Li2H6PtO6 (P-3): calculated and measured properties

Lattice constant a: measured: 5.341 Å | calculated: HSE06+D3 5.311 Å; r2SCAN+D3(BJ) 5.294 Å